First-principles data

Task: estimate the r²SCAN+rVV10 result for the (013) surface of SOF2 (P21/c).
Answer: surface energy σ 0.17 J/m^2

Q: What does HSE06 give for Ca3SiO (Pnma)?
A: The computed band gap E_g is 0.63 eV.
Experiment gives it a band gap of 0.87 eV (powder, diffuse reflectance).

Q: What does r²SCAN+rVV10 give for Cu3ZnPo4 (I-42m)?
A: The bulk elastic modulus is 53 GPa.

Q: What does PBEsol give for HfTa3V6Si2 (P3m1)?
A: The crystallographic density D_x is 10.31 g/cm3, the decomposition energy ΔE_d (compound minus competing phases) is 69 meV atom⁻¹ and the DOS(E_F) is 1.05 per eV per atom.

Q: What does r²SCAN+U give for Tl5V3O12 (C2/c)?
A: The computed minimum direct band gap is 1.59 eV and the computed band gap with SOC is 1.58 eV.

Task: estimate the r2SCAN result for Cs2RbH3 (P-3m1).
Answer: mean atomic volume 30.6 Å3/atom

Task: estimate the isotropic Eliashberg theory in r²SCAN result for ScZrTc4 (P-3m1) (spin-orbit: if heavy).
Answer: T_c from the isotropic Eliashberg equations using r2SCAN with any SOC correction applied 13.7 K

Task: estimate the r²SCANh result for Ta2V4O9 (P-3c1).
Answer: magnetic moment 0.00 Bohr magnetons per atom